{"formula": "Ba3Tb2P4S16", "sg": "Pbcn", "xc": "vdW-DF2", "formation energy from the elements [eV per atom]": -1.3}
{"formula": "CuLa3GeSe7", "sg": "P6_3", "xc": "r²SCAN", "formation energy from the elements [eV per atom]": -1.6}
{"formula": "Pb2RbCl5", "sg": "P2_1/c", "xc": "BEEF-vdW", "formation energy from the elements [eV per atom]": -1.6}
{"formula": "gold monoiodide", "sg": "P4_2/ncm", "xc": "r2SCAN, corrected for spin-orbit coupling", "formation energy from the elements [eV per atom]": -0.1, "measured": "formation enthalpy 0.2 kcal/mol (298 K)"}
{"formula": "cobalt triantimonide", "sg": "Im-3", "xc": "r2SCAN+rVV10, corrected for spin-orbit coupling", "formation energy from the elements [eV per atom]": -0.1, "measured": "formation enthalpy -66 kJ/mol (298 K, thermochemical tables)"}
{"formula": "orthorhombic yttrium trifluoride", "sg": "Pnma", "xc": "HSE06+D3", "formation energy from the elements [eV per atom]": -4.4, "measured": "formation enthalpy -1720.8 kJ/mol"}
{"formula": "γ-cuprous bromide", "xc": "optB88-vdW", "formation energy from the elements [eV per atom]": -0.3, "measured": "formation enthalpy -25.1 kcal/mol, or -0.544 eV/atom (sphalerite, 298 K)"}
{"formula": "V2Ba2Te2O11", "sg": "P2_1/m", "xc": "r²SCAN", "formation energy from the elements [eV per atom]": -2.4}
{"formula": "HgSb4S8", "sg": "C2/c", "xc": "r2SCAN+rVV10", "formation energy from the elements [eV per atom]": -0.3}
{"formula": "C14 Fe2Sc", "xc": "GGA-PBE", "formation energy from the elements [eV per atom]": -0.3}
{"formula": "AlPd2", "sg": "Pnma", "xc": "vdW-DF-cx", "formation energy from the elements [eV per atom]": -0.8}
{"formula": "chalcopyrite silver aluminium selenide", "xc": "revPBE+D3", "formation energy from the elements [eV per atom]": -0.5}
{"formula": "Zn3As2", "sg": "P42/nmc", "xc": "PET-OMat (a learned potential that was trained on PBE), at its own relaxed structure and not DFT's", "formation energy from the elements [eV per atom]": -0.1, "measured": "formation enthalpy -136 kJ/mol"}
{"formula": "cubic perovskite KTO", "xc": "rev-vdW-DF2", "formation energy from the elements [eV per atom]": -2.9, "measured": "formation enthalpy -1408 kJ/mol (perovskite, powder, calorimetry)"}
{"formula": "monoclinic gallium(III) oxide", "xc": "BLYP", "formation energy from the elements [eV per atom]": -1.8, "measured": "formation enthalpy -1089 kJ/mol (298.15 K)"}
{"formula": "L21 MnRu2Ge", "xc": "SCAN", "formation energy from the elements [eV per atom]": -0.4}